First-principles data

Formula & Space group & Case & Theory & Remark & Result & experiment \\
\hline
monoclinic Al$_6$N$_4$AsP & Cm & - & DFT (PBE) & - & calculated band gap 0.00 eV & - \\
Al3InN4 & P-43m & Ga substituting for In, 1 in 4 & HSE06@PBE & - & calculated widest gap near the Fermi level 3.761 eV; calculated gap between filled and empty levels 3.761 eV & - \\
tetragonal PbO & P4/nmm & two-dimensional crystal, 4-layer stack & rVV10 & - & mean distance to the nearest neighbour 2.362 Å; height between the outermost atoms 17.52 Å; mean spacing of the layers 5.036 Å & - \\
chalcopyrite CuInS$_2$ & - & (110) face, 7.9 Å slab & DFT (PBE) & - & ionization energy 5.10 eV & CuInS2 (I-42d): ionisation energy 5.05 eV \\
orthorhombic LuTiB$_4$ & Immm & - & DFT (PBEsol) & - & mean distance from Ti to its 12 nearest neighbours 2.482 Å & - \\
wurtzite GaP & P6$_3$mc & - & DFT (PBEsol) & - & volume 20.1 Å³/atom & GaP (F-43m): volume 20.24 Å³/atom (diffraction) \\
tetragonal Li$_2$ClF & P4/mmm & (110) face, 7.1 Å slab & AM05 & - & surface energy -0.04 J/m2 & - \\
hexagonal PbI$_2$ & P6$_3$mc & neutral Vac$_{Pb}$ (site 1 of 2), 36 atoms per supercell & PBE+D3(BJ) & doubtful & net spin moment of the cell 0.136 μB; largest spin moment on one atom 0.014 μB & - \\
rhombohedral ordered Ga$_{0.5}$Al$_{0.5}$P & R3m & (11-20) face, 7.8 Å slab & LAK & doubtful: it includes the strain energy of another functional's geometry & surface energy 1.00 J/m2 & - \\
monoclinic ordered GeSb$_2$Se$_{0.5}$Te$_{3.5}$ & Cm & two-dimensional crystal, 1-layer-thick film & r²SCAN+rVV10 & - & formation energy -0.07 eV/atom & - \\
monoclinic K$_2$ZrF$_6$ & C2/c & - & DFT (PBEsol) & doubtful & volume 14.2 Å³/atom & volume 14.49 Å³/atom (295 K, diffraction) \\
monoclinic Co$_2$Cu & P2/m & (001) face, 6.1 Å slab & DFT (PBEsol) & - & density of states within about 0.2 eV of the Fermi level 1.007 states/eV per atom; spin polarisation near the Fermi level -68.55 %; largest spin moment on one atom 1.754 μB & - \\
alpha-LiAlO$_2$ & - & (11-20) face, 4.2 Å slab & DFT (PBE) & - & ionization energy 5.26 eV & - \\
orthorhombic Ag$_2$CuSn & Pmn2$_1$ & In$_{Sn}$, sublattice concentration 1/8 & DFT (PBEsol) & - & density of states within about 0.4 eV of the Fermi level 0.269 states/eV per atom & - \\
triclinic Bi$_2$Sb$_4$Se$_2$Te$_7$ & P1 & Ge$_{Bi}$ (next to 2 Se and 4 Te), sublattice concentration 1/4 & rev-vdW-DF2 & doubtful: it includes the strain energy of another functional's geometry & substitution energy 0.58 eV & - \\
Te-I & - & neutral C$_{i}$, 27-site supercell, all Δμ = 0 relative to the elemental phases & r²SCAN+D3(BJ) & doubtful & formation energy 4.13 eV & - \\
hexagonal ordered CrAs$_{0.5}$Sb$_{0.5}$ & P-6m2 & (11-20) face, 3.8 Å slab & BLYP & - & net magnetic moment 1.48 μB/atom & - \\
orthorhombic ordered GaP$_{0.75}$As$_{0.25}$ & Amm2 & Ge$_{Ga}$ (next to 2 As and 2 P), sublattice concentration 1/16 & r²SCAN+D3(BJ)-ATM & - & calculated widest gap near the Fermi level 1.329 eV; calculated gap between filled and empty levels 0.000 eV & GaP0.75As0.25 (alloy, F-43m): band gap 2.12 eV (300 K, indirect, single-crystal epitaxial film, optical measurement) \\
ZnI$_2$ & - & Se$_{I}$ in a sheet, sublattice concentration 1/24 & DFT-LDA & - & electron affinity 5.64 eV & - \\
ordered Sn$_{0.5}$Ge$_{0.5}$Sb$_2$Te$_2$Se$_2$ & - & two-dimensional crystal & DFT (PBEsol) & - & energy of mixing from SnGeSb4Te8 and SnGeSb4Se8 as such sheets 16.09 meV/atom & - \\
rhombohedral CoAg & R-3m & (11-20) face, 5.4 Å slab & DFT (PBE) & - & density of states within about 0.2 eV of the Fermi level 1.249 states/eV per atom; spin polarisation near the Fermi level -72.09 %; largest spin moment on one atom 1.891 μB & - \\
tetragonal HfWO$_4$ & I-4m2 & - & DFT (PBE) & - & volume 12.9 Å³/atom & - \\
rhombohedral Cs$_4$PBr & R-3m & (11-20) face, 12.5 Å slab & r2SCAN meta-GGA & - & electron affinity 1.52 eV & - \\
trigonal YSc$_2$N$_3$ & P-3m1 & neutral H$_{i}$, 24 atoms per supercell & DFT (PBE) & - & density of states within about 0.4 eV of the Fermi level 0.083 states/eV per atom & - \\